Calculated properties

K2CuGa3Se6 (C2/c, No. 15)
functional: r2SCAN0
calculated min. direct gap: 3.32 eV

cubic scandia
functional: r2SCAN+D3
volume per atom: 12 Å³ per atom
lab value: volume = 11.89 Å³/atom (296 K, diffraction)

platinum manganese (P4/mmm, No. 123)
functional: revTPSS
spin moment of manganese: 3.68 μ_B
lab value: ordered moment = 4.3 μB (tetragonal, for Mn, 290 K)

chromium(III) bromide (R-3, No. 148)
functional: HSE06
net magnetic moment μ: 0.8 μ_B/atom
lab value: saturation moment per atom = 0.75 μB (BiI3 type, saturation magnetization, easy axis c)

inverse spinel NFO (Imma, No. 74)
functional: PBE0
spin moment of nickel: 1.67 μ_B
spin moment of iron: 4.00 μ_B
lab value: NiFe2O4 (Fd-3m): ordered moment = 2.22 μB (for Ni, octahedral site, neutron diffraction); NiFe2O4 (inverse spinel, Fd-3m): ordered moment = 4.73 μB (for Fe, octahedral B site, neutron diffraction)

Ca2Ta2O7 (C2)
functional: PBE
high-frequency relative permittivity: 4.64

zinc-blende BP (F-43m)
functional: HSEsol
Debye characteristic temperature: 1105 K
lab value: Debye temperature = 985 K

Ru2VSi (Fm-3m, No. 225)
functional: vdW-DF-cx
cell length a: 5.884 Å

ThRh3 (Pm-3m)
functional: rev-vdW-DF2
formation energy from the elements: -0.7 eV atom⁻¹
lab value: formation enthalpy = -321.7 kJ/mol (cubic, 298 K)

NaSmP2S6 (P21/c, No. 14), geometry optimized with r2SCAN
functional: HISS
remark: 4f levels left out
calculated min. direct gap: 4.37 eV

YNiAl2 (Cmcm, No. 63), geometry optimized with r2SCAN
functional: RPA
formation energy from the elements: -0.7 eV atom⁻¹

chalcostibite copper antimony disulfide
functional: AM05
cell length a: 6.025 Å
cell parameter along the b axis: 3.774 Å
c: 14.163 Å
lab value: a = 6.016, b = 3.797, c = 14.499 Å (diffraction, on the paper's own axes)

alpha-Bi2O2(SeO3) (Aem2)
functional: LDA
remark: of the electrons alone, at long wavelengths
index of refraction (n): 2.32
birefringence δ: 0.112

ZnB12O14(OH)10 (P21/c)
functional: rVV10
volume per atom: 9 Å³ per atom
lab value: volume = 8.94 Å³/atom (296 K, diffraction)

copper indium telluride (I-42d, No. 122), based on the r²SCAN-rVV10 crystal structure
functional: LC-ωPBE
calculated bandgap: 5.2 eV
lab value: band gap = 0.96 eV (chalcopyrite, 300 K)

Heusler Co2TiAl (Fm-3m)
functional: HSE06
cell length a: 5.879 Å
lab value: a = 5.847 Å (L2_1 (Heusler))

alpha-strontium metasilicate (C2/c, No. 15), geometry optimized with r2SCAN
functional: diffusion Monte Carlo
cohesive energy (Ec): 6.28 eV atom⁻¹

C14 YOs2 (P63/mmc, No. 194)
functional: PBEsol
cell length a: 5.263 Å
c: 8.777 Å
lab value: a = 5.307, c = 8.79 Å (hexagonal Laves C14, MgZn2-type, 300 K, powder XRD)

Ba5Ta4O15 (P-3m1)
functional: r2SCAN+D4
total (electronic + ionic) dielectric constant: 37
lab value: static permittivity = 30.2 (powder, microwave dielectric resonator)

rock salt tin(II) telluride (Fm-3m, No. 225), based on the r²SCAN-rVV10 crystal structure
functional: RPA
bulk modulus B: 48 GPa
lab value: bulk modulus = 37.8 GPa (isotropic average of measured elastic constants)

TiP-type molybdenum monocarbide
functional: LDA
isotropic shear modulus: 148 GPa
polycrystalline Young's modulus E: 392 GPa
ν_iso: 0.325
elastic modulus C11: 552 GPa
elastic modulus C12: 184 GPa
elastic modulus C13: 354 GPa
lab value: MoC (hexagonal): Poisson's ratio = 0.204

indium(III) nitride
functional: rev-vdW-DF2
isotropic shear modulus: 52.5 GPa
polycrystalline Young's modulus E: 138 GPa
ν_iso: 0.318
elastic modulus C11: 204 GPa
elastic modulus C12: 98.5 GPa
elastic modulus C13: 81.0 GPa
lab value: C12 = 104 GPa (298 K); InN (P63mc): C11 = 225 GPa (film, grazing-incidence inelastic x-ray scattering), C13 = 108 GPa (film, grazing-incidence inelastic x-ray scattering)

defect chalcopyrite mercury indium selenide
functional: r²SCAN
volume per atom: 29 Å³ per atom
lab value: volume = 28.00 Å³/atom (diffraction)

Tl6SI4 (P4/mnc), on the r2SCAN+rVV10 structure
functional: HSE06
calculated bandgap: 2.0 eV
lab value: band gap = 2.04 eV (direct)